Computed values

[DFT-PBE] AuCd (P-6m2), (11-20) surface, 10.6 Å film: electron work function = 4.28 eV
[DFT-r2SCAN] PdAuSn6Bi2 (P2), (001) surface, 5.9 Å film (remark: doubtful): electron work function = 3.88 eV
[DFT-r2SCAN] ZrHfN2 (P-6m2), (11-20)-oriented surface, film thickness 7.9 Å: electron work function = 3.93 eV
[rSCAN] Cu2LaSi2 (I4/mmm), (100)-oriented surface, film thickness 4.1 Å: electron work function = 3.84 eV
[DFT-PBE] IrSi (P213), (001) surface, 7.1 Å film: electron work function = 4.68 eV; vs measured: IrSi (Pnma): work function 5.08 eV (photoemission in UHV)
[DFT-PBE] Mo3WTa2 (Amm2), (010)-oriented surface, film thickness 6.9 Å: electron work function = 4.74 eV
[DFT-PBEsol] Ta2CAl (R-3m), (11-20)-oriented surface, film thickness 9.2 Å: electron work function = 3.87 eV
[DFT-r2SCAN] FeMnSSe (Pmm2), nanosheet, 1 monolayer (remark: doubtful): electron work function = 4.84 eV
[DFT-PBEsol] NiPdV (Imm2), (110)-oriented surface, film thickness 4.3 Å: electron work function = 4.61 eV
[DFT-PBEsol] AlGaSb2 (Cm), (010)-oriented surface, film thickness 8.2 Å: electron work function = 4.47 eV
[DFT-PBE] WMoSi4 (Cmmm), (100) surface, 9.0 Å film: electron work function = 4.26 eV
[DFT-PBE] YNbSi4 (Amm2), (010) surface, 7.3 Å film: electron work function = 4.38 eV